DFT results

1. PdNi3GeSi3 (Pm): r2SCAN cell volume per atom 13.0 A^3/atom
2. LuO4Ta (Pmn2_1, no. 31): PBEsol bulk elastic modulus 108 GPa
3. CdMgS4Zn2 (P3m1, no. 156), +1.5% uniaxial deformation along [11-20], cell otherwise fixed: PBE+D3(BJ)+U m_h* (harmonic average over directions) 0.606 m_e, energy difference ΔE with respect to the unstrained lattice 1.330 meV per atom, uniaxial stress σ (positive in tension) 1.408 GPa
4. FeCoPdNi (Pmmm): r2SCAN net magnetization 1.46 μB per atom [observed: Fe0.25Co0.25Ni0.25Pd0.25 (alloy, Fm-3m): saturation moment per atom 1.458 μB (50 K, isothermal magnetization curve)]
5. AlNbO8Si2 (I-4m2, no. 119): HSEsol computed bandgap energy 4.75 eV
6. Zr2CN (P-3m1): r2SCAN cell volume per atom 12.6 A^3/atom
7. PbCdSSe (R3m): PBE electron effective mass m* 0.22 m_e
8. ordered Sn0.125Si0.375Ge0.5 (Cm, no. 8): PBE cell volume per atom 23.9 A^3/atom
9. MgGeN2 (R3m): PBE (remark: without LO-TO splitting) highest Γ-point phonon frequency 813 1/cm
10. Ni3PtSi8 (Cmmm, no. 65): PET-OMat-S (machine-learned potential) E_f -0.35 eV/atom
11. Pb3Se2Te (C2/m), C2/m order: LAK (remark: doubtful: it includes the strain energy of another functional's geometry) E_f -0.62 eV/atom
12. GeO8SnZr2 (Cmm2, no. 35): PBEsol ε(0) 32.5
13. antiperovskite CGaMn3: PBE density of states within about 0.2 eV of the Fermi energy 0.761 states/eV per atom, near-E_F spin polarization -40.02 %, maximum site-projected spin moment 1.218 μB [observed: ordered moment 1.8 μB (cubic, for Mn, 4.2 K)]
14. LuGaO3 (P63/mmc), on the lattice of LuAlO3: r2SCAN electron effective mass m* 0.35 m_e
15. Be3Mg (P-6m2, no. 187): PBEsol (remark: without LO-TO splitting) highest Γ-point phonon frequency 615 1/cm
16. ordered AlP0.5Sb0.5 (P3m1, no. 156): PBE VRH shear modulus G 34.51 GPa, isotropic Young's modulus in the Voigt–Reuss–Hill (VRH) scheme 87.12 GPa, c11 110.3 GPa, c12 39.43 GPa, c13 29.51 GPa
17. AgSn3Zr5 (P6_3/mcm, no. 193): r2SCAN cell volume per atom 21.8 A^3/atom
18. RbKCd2F6 (Fm-3m): PBE electron effective mass m* 0.44 m_e
19. PtNi3Ge2Si2 (Pm), +3% uniaxial strain along [001], other dimensions held: PBEsol density of states within about 0.2 eV of the Fermi energy 0.338 states/eV per atom, energy difference ΔE with respect to the unstrained lattice 7.676 meV per atom, uniaxial stress σ (positive in tension) 6.153 GPa
20. PbSnPAs (R3m): revPBE+D3(BJ) m_h* (harmonic average over directions) 0.396 m_e
21. CLi4O6Sn (C2, no. 5), pressure: 16 GPa: AM05 computed minimum direct band gap 3.877 eV
22. BrPPbSr (Pmm2, no. 25): AM05 cell volume per atom 41.7 A^3/atom
23. InGa2AlO6 (R3), +0.5% biaxial strain in the (0001) plane: MACE-MPA-0 (machine-learned potential) cell volume per atom 10.5 A^3/atom
24. ReSTe (P-3m1), on the lattice of WSTe: LAK computed bandgap energy 0.00 eV